crystal; space group; system; experiment; functional; remark; result
chalcopyrite BeSiAs₂; -; -; -; PET-OMAD-S (machine-learned potential); -; "mean lattice thermal conductivity at 300 K 99.95 W/(m K); lattice thermal conductivity across the c axis at 300 K 98.93 W/(m K); lattice thermal conductivity along the c axis at 300 K 102.0 W/(m K); mean lattice thermal conductivity at 300 K with a single isotope of each element 100.7 W/(m K)"
zinc-blende CdS; F-43m; -; CdS (phase not stated): thermal conductivity 0.16 W/(cm K) (300 K, lattice part); PET-OMAD-S (machine-learned potential); -; "mean lattice thermal conductivity at 300 K 16.77 W/(m K); mean lattice thermal conductivity at 300 K with a single isotope of each element 17.68 W/(m K)"
kesterite-type copper zinc tin sulphide; -; [001] axis strained uniaxially by -3%; unstrained Cu2ZnSnS4 (I-4): thermal conductivity 4.72 W/(m K) (300 K), thermal conductivity 5.1 W/(m K) (single crystal, 295 K, 3-omega method); PET-OMat-S+D3(BJ) (machine-learned potential); -; "mean lattice thermal conductivity at 300 K 9.453 W/(m K); lattice thermal conductivity across the c axis at 300 K 9.608 W/(m K); lattice thermal conductivity along the c axis at 300 K 9.142 W/(m K); mean lattice thermal conductivity at 300 K with a single isotope of each element 9.623 W/(m K)"
trilithium vanadate; P4̄3m, No. 215; -; -; PET-OMat-S (machine-learned potential); -; "mean lattice thermal conductivity at 300 K 15.45 W/(m K); mean lattice thermal conductivity at 300 K with a single isotope of each element 15.65 W/(m K)"
YVO4; I41/amd; -; thermal conductivity 12.1 W/(m K) (along c, 295 K, quasi-one-dimensional flash method), thermal conductivity 8.9 W/(m K) (in the basal plane, 295 K, quasi-one-dimensional flash method), thermal conductivity 9.5 W/(m K) (single crystal, along c, undoped, approximate literature average); r²SCAN; -; "mean lattice thermal conductivity at 300 K 9.320 W/(m K); lattice thermal conductivity across the c axis at 300 K 8.197 W/(m K); lattice thermal conductivity along the c axis at 300 K 11.57 W/(m K); mean lattice thermal conductivity at 300 K with a single isotope of each element 9.331 W/(m K)"
Zn2SnGeP4; I-4; -; -; PET-MAD-S 1.6 (machine-learned potential); -; "mean lattice thermal conductivity at 300 K 30.48 W/(m K); lattice thermal conductivity across the c axis at 300 K 30.99 W/(m K); lattice thermal conductivity along the c axis at 300 K 29.44 W/(m K); mean lattice thermal conductivity at 300 K with a single isotope of each element 33.69 W/(m K)"
In₄PAs₂Sb; Pmm2, No. 25; -; -; r²SCAN; doubtful: two programs disagree under PBEsol; mean lattice thermal conductivity at 300 K 13.94 W/(m K)
zinc-blende boron antimonide; -; -; -; r²SCAN; -; "mean lattice thermal conductivity at 300 K 394.1 W/(m K); mean lattice thermal conductivity at 300 K with a single isotope of each element 761.8 W/(m K)"